First-principles data

compound & space group & case & functional & remark & result & lab value \\
\hline
Hf4In5Al & P4/m & (120) surface & r2SCAN+rVV10 & - & surface energy per unit area 1.58 J/m² & - \\
chalcopyrite cadmium germanium diphosphide & - & elements: metals & r2SCANh & - & lowest antisite pair formation energy 1.69 eV & - \\
magnesium scandium sulfide & Fd-3m & - & QSGW & - & smallest direct gap from quasiparticle self-consistent GW 3.76 eV & band gap 3.0 eV (powder, 300 K, optical) \\
Zn$_{2}$BeO$_{3}$ (010) & Cmc2$_{1}$ & - & r2SCAN+rVV10 & - & surface energy per unit area 1.42 J/m² & - \\
Sc5VRu6 & Cmmm & - & r2SCAN meta-GGA & - & compression modulus 167 GPa & - \\
WCo$_{7}$ & P-6m2 & interstitial Fe (Fe$_{\mathrm{i}}$) & r2SCAN meta-GGA & with one Co atom pushed out of its site, with the framework broken & binding energy (BE) of one additional Fe atom -2.65 eV & - \\
zinc orthosilicate-IV & - & carriers: electrons & HSE06 with spin-orbit coupling where it matters, at 300 K & - & HSE06 electron DOS mass 0.38 m_e & - \\
ZrV$_{2}$Se$_{4}$ & C2/m & - & r2SCAN+rVV10 & - & net magnetization 0.00 μB/atom & - \\
Zr2TiC3 & P-3m1 & - & DFT (PBEsol) & - & calculated density 6.25 g/cm³; decomposition energy (negative if stable) 52 meV per atom; N(E$_{F}$) 0.15 per eV per atom & - \\
Y3Se4 & I4/mmm & - & r2SCAN meta-GGA & - & compression modulus 67 GPa & - \\
Sr$_{3}$CaMn$_{3}$TiO$_{12}$ & Pma2 & - & HSE06 (on a learned potential's structures, which DFT didn't relax again where its forces were small, with any size correction from that potential's own relaxations, and in HSE06's lattice) & here with no correction for the supercell's size & O vacancy migration barrier along the lowest-energy path (HSE06) 0.61 eV & - \\
Mn$_{3}$V$_{2}$Si$_{3}$O$_{12}$ & Ia-3d & - & r2SCAN+U & - & heat of formation -2.66 eV/atom & - \\
ZnInAsTe & Pmn2$_{1}$ & - & DD-r2SCANH with spin-orbit coupling & - & calculated band gap 1.16 eV & - \\
Ag$_{7}$CuZn$_{16}$Ga$_{8}$S$_{32}$ & I-42m & - & r2SCANh & - & net magnetization 0.00 μB/atom & - \\
ZnZrNb$_{2}$O$_{8}$ & P2 & - & r2SCAN+rVV10 & - & compression modulus 167 GPa & - \\
MoBe12 & I4/mmm & - & r2SCAN meta-GGA & - & average volume per atom 8.4 A^3/atom & - \\
Sc2GeS & I41/amd & - & r2SCAN+rVV10 & - & compression modulus 92 GPa & - \\
Dy$_{3}$Hg$_{4}$Cd & R-3m & - & r2SCAN+rVV10 & - & elongation of the Wulff shape 1; equilibrium crystal shape (ECS) flatness 1.053; relative area of the most exposed facet family in the Wulff construction 22 %; average surface energy γ$_{avg}$ of the Wulff particle 1.18 J/m²; 5 nm particle formation energy -0.337 eV/atom; Wulff crystal sphericity 0.96 & - \\
CaPt5Si12 & C2/m & - & r2SCAN meta-GGA & - & G-modulus 64 GPa; elastic modulus (E) 168 GPa & - \\
Fe$_{2}$MoAl & Fm-3m & - & r2SCAN meta-GGA & - & G-modulus 93 GPa; elastic modulus (E) 234 GPa & - \\
kagome iron monostannide (0001) & P6/mmm & - & RPBE & - & COOH adsorption energy using the revised PBE functional of Hammer, Hansen and Nørskov -0.53 eV; HCOO adsorption energy using the revised PBE functional of Hammer, Hansen and Nørskov -1.09 eV; DFT-RPBE adsorption energy of COOH relative to that of HCOO 0.553 eV & - \\
germanium disulphide & I-42d & interstitial Cu (Cu$_{\mathrm{i}}$) & r2SCAN, against HSE06's band edges & - & position of the defect's donor level below E$_{CBM}$ 1.05 eV; acceptor level above the VBM 2.69 eV; depth of the defect's deepest level from the nearer band edge 1.05 eV & - \\
TmPt3Si2 & Imma & (101) surface & r2SCAN meta-GGA & - & surface energy per unit area 0.91 J/m² & - \\
K$_{2}$PbIn$_{2}$O$_{6}$ & Cmcm & - & r2SCAN meta-GGA & - & average volume per atom 16.1 A^3/atom & - \\